Cs5GeP3 (Pnma): calculated and measured properties

Volume
- calculated, r2SCAN+rVV10: 36.33 Å³/atom
- expt.: 37.21 Å³/atom (diffraction)